Simulation summary

[r²SCAN] Ba3WN4 (space group Pbca): magnetic moment = 0.00 μ_B/atom
[r2SCAN+rVV10] 1T-platinum(IV) selenide: mean atomic volume = 21.2 Å3/atom [measured: volume 20.18 Å³/atom (diffraction)]